DFT results

We ran GGA-PBEsol on tetragonal Ta2Si in I4/mcm, No. 140 and found that its modulus of elasticity in shear is 120 GPa and its modulus of elasticity is 306 GPa.

We ran r²SCAN on Au4Be3 in I4/mmm and found that its modulus of elasticity in shear is 44 GPa and its modulus of elasticity is 119 GPa.

We ran r²SCAN on PaCoGe in P63mc and found that its modulus of elasticity in shear is 41 GPa and its modulus of elasticity is 114 GPa.

We ran r²SCAN+rVV10 on trigonal Sn(SO4)2 in P-3, No. 147 and found that its modulus of elasticity in shear is 32 GPa and its modulus of elasticity is 74 GPa.

When rhombohedral Mg2MnTi3O8 in R3m, No. 160 is calculated with r²SCAN, the modulus of elasticity in shear is 68 GPa and the modulus of elasticity is 180 GPa.

When TaBeB in I-4m2 is calculated with r²SCAN, the modulus of elasticity in shear is 235 GPa and the modulus of elasticity is 539 GPa.

We ran r²SCAN on cubic BaLaCu2O6 in Fm-3m, No. 225 and found that its modulus of elasticity in shear is 92 GPa and its modulus of elasticity is 234 GPa.

We ran r²SCAN on orthorhombic Nb5Ni2B5 in Cmcm, No. 63 and found that its modulus of elasticity in shear is 192 GPa and its modulus of elasticity is 464 GPa.

When Tl2PdAs4Se6S2 in P-1 is calculated with r²SCAN+rVV10, the modulus of elasticity in shear is 9 GPa and the modulus of elasticity is 24 GPa.

We ran r²SCAN on Ti3Mo4C7 in P3m1 and found that its modulus of elasticity in shear is 220 GPa and its modulus of elasticity is 535 GPa.

We ran r²SCAN on orthorhombic LaPtTe in Pnma, No. 62 and found that its modulus of elasticity in shear is 18 GPa and its modulus of elasticity is 50 GPa.

Experiment gives GaN (F-43m) a Young's modulus of 293 GPa (film, Berkovich nanoindentation). Experiment gives GaN (P63mc) a shear modulus of 118 GPa. We ran r²SCAN on cubic GaN and found that its modulus of elasticity in shear is 113 GPa and its modulus of elasticity is 284 GPa.

We ran r²SCAN on K4PbGe3 in P-4b2 and found that its modulus of elasticity in shear is 9 GPa and its modulus of elasticity is 23 GPa.

When RhO2 in Pbcn is calculated with r²SCAN+rVV10, the modulus of elasticity in shear is 110 GPa and the modulus of elasticity is 288 GPa.

As measured, MnF2 (rutile, P42/mnm) has a shear modulus of 30.8 GPa (298 K, Hill average from single-crystal elastic constants, ultrasonic pulse). We ran r²SCAN+U on orthorhombic MnF2 in Pnma, No. 62 and found that its modulus of elasticity in shear is 36 GPa and its modulus of elasticity is 98 GPa.

When Sc2HfB4O in R-3m is calculated with r²SCAN, the modulus of elasticity in shear is 190 GPa and the modulus of elasticity is 439 GPa.

We ran r²SCAN+rVV10 on monoclinic Ga4As4H4IBr3 in Pm, No. 6 and found that its modulus of elasticity in shear is 16 GPa and its modulus of elasticity is 40 GPa.

When monoclinic KNa2Pb3Mg3In3Se12 in P2/m, No. 10 is calculated with r²SCAN, the modulus of elasticity in shear is 28 GPa and the modulus of elasticity is 72 GPa.

We ran r²SCAN on ScHfB4 in P6/mmm and found that its modulus of elasticity in shear is 231 GPa and its modulus of elasticity is 515 GPa.

We ran GGA-PBEsol on Nb3InN in Pm-3m and found that its modulus of elasticity in shear is 34 GPa and its modulus of elasticity is 96 GPa.

We ran r²SCAN on Mo8O15N in P1 and found that its modulus of elasticity in shear is 125 GPa and its modulus of elasticity is 324 GPa.

We ran r²SCAN on orthorhombic Ta2Mo4C3N3 in Amm2, No. 38 and found that its modulus of elasticity in shear is 264 GPa and its modulus of elasticity is 637 GPa.

We ran DFT-LDA on Pt2Te3 in P63/mmc and found that its modulus of elasticity in shear is 33 GPa and its modulus of elasticity is 87 GPa.

When K8SnBi4 in Fd-3m is calculated with r²SCAN+rVV10, the modulus of elasticity in shear is 8 GPa and the modulus of elasticity is 19 GPa.

When tetragonal Cd2AsI in P-4m2, No. 115 is calculated with r²SCAN+rVV10, the modulus of elasticity in shear is 11 GPa and the modulus of elasticity is 31 GPa.

When rhombohedral ScGa2RhO6 in R-3m, No. 166 is calculated with r²SCAN, the modulus of elasticity in shear is 96 GPa and the modulus of elasticity is 252 GPa.

When monoclinic ordered FeGa2.5Al0.5 in P2_1, No. 4 is calculated with r²SCAN, the modulus of elasticity in shear is 76 GPa and the modulus of elasticity is 186 GPa.

When hexagonal Mg2NTe in P6_3/mmc, No. 194 is calculated with r²SCAN, the modulus of elasticity in shear is 23 GPa and the modulus of elasticity is 62 GPa.

When YbPt2AuB in P4mm is calculated with r²SCAN, the modulus of elasticity in shear is 57 GPa and the modulus of elasticity is 153 GPa.

When monoclinic Tl4Si2Te5Se in P2_1, No. 4 is calculated with r²SCAN+rVV10, the modulus of elasticity in shear is 7 GPa and the modulus of elasticity is 20 GPa.

When monoclinic TlBaLaSi3O9 in Cc, No. 9 is calculated with r²SCAN, the modulus of elasticity in shear is 29 GPa and the modulus of elasticity is 75 GPa.

When orthorhombic CrVO4 in Cmmm, No. 65 is calculated with r²SCAN, the modulus of elasticity in shear is 115 GPa and the modulus of elasticity is 300 GPa.